HSEsol run on rutile FeF2 in P4_2/mnm, #136 finished: ΔE_f = -2.6 eV per atom; vs lab value: formation enthalpy = -705.8 kJ/mol (rutile type, 298 K)
r2SCAN+D3 run on Zn4Si2O7(OH)2·H2O in Imm2 finished: average volume per atom = 11 Å3/atom; vs lab value: volume = 11.48 Å³/atom (diffraction)
r2SCANh run on Sb5O7I in P21/c finished: average volume per atom = 20 Å3/atom; vs lab value: volume = 19.20 Å³/atom (diffraction)
r2SCAN+D3 run on C15 ZrZn2 in Fd-3m finished: cell parameter a = 7.305 Å; vs lab value: a = 7.41 Å (cubic)
revPBE+D3 run on antifluorite Mg2Ge in Fm-3m finished: theoretical minimum direct band gap = 1.39 eV; vs lab value: smallest direct gap = 1.64 eV (antifluorite, E0 transition at k = 0, tentative assignment, electroreflectance)
HSEsol run on tetragonal KN3 (remark: of the electrons alone, at long wavelengths) finished: index of refraction (n) = 1.58, birefringence = 0.227; vs lab value: size of the birefringence = 0.14 (at 589 nm, approximate value)
r2SCAN0 run on CdSb-type ZnSb, structure from r2SCAN relaxation finished: theoretical band gap = 1.3 eV; vs lab value: band gap = 0.56 eV (orthorhombic, 0 K)
AM05 run on tetragonal TlInTe2 finished: cell parameter a = 8.497 Å, lattice constant c = 7.167 Å; vs lab value: a = 8.494 Å